Calculated properties

Q: What does GGA-PBEsol give for rhombohedral ordered Cd₀.₅Mg₀.₅O [R3̄m]?
A: The E_f is -1.9 eV/atom.

Task: estimate the GGA-PBEsol result for HgZn3Te4 [Amm2].
Answer: hole effective mass (harmonic mean over directions) 0.110 m_e

Task: estimate the GGA-PBEsol result for tetragonal Ni₉Fe₂Mn [P4/mmm] (+1.5% biaxial strain parallel to (110)).
Answer: D(E) averaged from about 0.4 eV below to about 0.4 eV above EF 0.814 states/eV per atom, DOS spin polarization near EF -37.31 %, largest single-site spin moment (m_max) 3.151 μ_B, E(ε) − E(0) 5.975 meV/atom and mean in-plane stress (negative in compression) 6.265 GPa

Q: What does GGA-PBE give for rhombohedral ordered Sn₀.₅Ge₀.₂₅Si₀.₂₅ [R3m]?
A: The E_f is 0.2 eV/atom.

Task: estimate the GGA-PBE result for matlockite-type SrFCl.
Answer: volume 20 Å³/atom
As measured, SrFCl (P4/nmm) has a volume of 19.74 Å³/atom (diffraction).

Task: estimate the GGA-PBEsol result for Tl3Al3P3SbAs2 [P31m].
Answer: cell parameter a 7.230 angstrom, lattice parameter c 6.837 angstrom, density ρ 5.680 g/cm3, average nearest-neighbor distance 2.468 angstrom, distance from phosphorus to the closest atom in its first coordination shell 2.373 angstrom and longest P bond length in the first coordination shell 2.583 angstrom

Task: estimate the GGA-PBE result for HfZrTi2O8 [Cm] (remark: doubtful: the cell may not be fully relaxed).
Answer: calculated energy band gap 2.2 eV

Q: What does PW91 give for rhombohedral CdPbS₂ [R3m] (at 6 GPa)?
A: The me* is 0.61 m_e.

Task: estimate the GGA-PBE result for β-gallium(III) selenide (-0.5% biaxial strain parallel to (100)).
Answer: E(ε) − E(0) 0.453 meV/atom and mean in-plane stress (negative in compression) -0.369 GPa

Q: What does PBEsol+D3 give for monoclinic ordered In₀.₁₂₅Al₀.₈₇₅N [Cm]?
A: The hole effective mass (harmonic mean over directions) is 0.944 m_e.

Q: What does PET-OMAD-S (machine-learned potential) give for hexagonal BiPd₂As [P6̄m2]?
A: The volume is 20 Å³/atom.

Task: estimate the GGA-PBE result for tetragonal tungsten trioxide [P4̄2₁m].
Answer: calculated energy band gap 1.2 eV
As measured, WO3 (P21/c) has a band gap of 2.7 eV (n-type).

Task: estimate the HSEsol result for tetragonal CuAgIn₂Cl₈ [P4̄] (same cell size and shape as Sc₂AgCuCl₈).
Answer: calculated smallest direct gap 2.906 eV

Q: What does revTPSS give for AlN [Fm-3m]?
A: The calculated smallest direct gap is 5.627 eV.
In the lab, AlN (F-43m) shows a smallest direct gap of 5.93 eV (film, spectroscopic ellipsometry).

Q: What does GGA-PBE give for tetragonal MoVC₂ [P4/mmm]?
A: The volume is 10 Å³/atom.

Task: estimate the MACE-MPA-0 (machine-learned potential) result for orthorhombic HgSnPb₂Te₄ [Imm2].
Answer: highest zone-center phonon frequency of the computed cell 102.3 cm⁻¹ and relative energy E_rel (reference: P4mm ordering) 0.398 meV/atom